{"compound": "tetragonal TiFe4Si3", "space_group": "P4/mmm", "system": "+1% biaxial strain in the (001) plane", "method": "r2SCAN", "average volume per atom [Å^3/atom]": 10.9}
{"compound": "cubic AuLaO3", "space_group": "Pm-3m", "method": "r2SCAN", "average volume per atom [Å^3/atom]": 14.1, "experiment": "AuLaO3 (Pbcm): volume 15.02 Å³/atom (diffraction)"}
{"compound": "orthorhombic Ca2Sr2SiGe", "space_group": "Imma", "method": "PBEsol", "average volume per atom [Å^3/atom]": 30.5}
{"compound": "tetragonal Rh3Mn2In", "space_group": "P4/mmm", "method": "LAK", "average volume per atom [Å^3/atom]": 15.8}
{"compound": "NiPd4Se", "space_group": "C2/m", "method": "PBEsol", "average volume per atom [Å^3/atom]": 14.3}
{"compound": "MnP-type PdGe", "method": "optB88-vdW", "average volume per atom [Å^3/atom]": 17.1, "experiment": "volume 15.75 Å³/atom (diffraction)"}
{"compound": "rhombohedral NbAl2LiO6", "space_group": "R3", "method": "PBEsol", "average volume per atom [Å^3/atom]": 9.5}
{"compound": "monoclinic Ge2TiTe4", "space_group": "C2/m", "method": "r2SCAN", "average volume per atom [Å^3/atom]": 28.7}
{"compound": "chalcopyrite AgGaSe2", "space_group": "I-42d", "system": "at 1 GPa", "method": "r2SCAN", "average volume per atom [Å^3/atom]": 24.4, "experiment": "AgGaSe2 (I-42d) at ambient pressure: volume 24.42 Å³/atom (diffraction)"}
{"compound": "chalcopyrite AlAgTe2", "method": "PET-MAD-S 1.6+D3(BJ) (machine-learned potential)", "average volume per atom [Å^3/atom]": 30.1, "experiment": "volume 29.31 Å³/atom (diffraction)"}
{"compound": "CS2", "space_group": "P42/mnm", "method": "HSE06+D3", "average volume per atom [Å^3/atom]": 31.0}
{"compound": "rhombohedral Mn2PbMgTe4", "space_group": "R3m", "method": "r2SCAN", "remark": "not the ground state", "average volume per atom [Å^3/atom]": 35.9}